Calculated properties

SnGe$_{2}$O$_{6}$ (No. 21) (at 4 gigapascals) was studied in HSE06, where its calculated minimum direct band gap equals 4.661 eV.

W2Re (Fmmm) (+1% biaxial strain in the (001) plane) was studied in EAM (force field), where its cell volume per atom equals 15.1 Å³/atom.

MnNaK$_{4}$O$_{4}$ (No. 59) was studied in r²SCAN, where its maximum site-projected spin moment equals 3.600 μB.

Within HSE06, ZrHfCl$_{8}$ (No. 3) (at 4 gigapascals) is found to have a calculated minimum direct band gap of 4.491 eV.

MgGeO2 (Cmc21) (+1.5% uniaxial strain along [010], other dimensions held) was studied in LDA, where its calculated minimum direct band gap equals 2.246 eV.

cubic double perovskite WZnBa$_{2}$O$_{6}$ was studied in LDA, where its calculated bandgap energy equals 2.93 eV.

Within PBEsol, Al$_{2}$Zr$_{4}$CO (No. 164) (at the lattice parameters of Ti$_{4}$Al$_{2}$CO) is found to have a density of states at the Fermi level of 0.536 states/eV per atom.

Within HSE06@PBE, SiCO$_{4}$ (No. 3) (-3.6% biaxial (010) strain at constant perpendicular cell length) is found to have a calculated bandgap energy of 9.10 eV.

Within PBEsol, RuZrSr$_{2}$O$_{6}$ (No. 87) (under biaxial strain of +1% in the (001) plane) is found to have an ε$_{⊥}$ (normal to the (001) plane) of -0.537 %.

Within PET-OMat-S (machine-learned potential), β-tin Si (remark: without LO-TO splitting) is found to have a top zone-centre optical mode of 314 1/cm. Measurements on Si (diamond, Fd-3m) find a highest zone-centre phonon of 519.5 cm⁻¹ (Raman).

Within PBEsol, tetragonal Mo$_{2}$N (under biaxial strain of -0.5% in the (001) plane) is found to have a cell volume per atom of 11.7 Å³/atom. In the lab, unstrained Mo2N (I41/amd) shows a volume of 11.76 Å³/atom (diffraction).

VSi$_{5}$C$_{6}$ (No. 115) (at 10 gigapascals) was studied in PBE, where its density of states N(E) averaged over approximately E$_{F}$ ± 0.4 eV equals 0.200 states/eV per atom.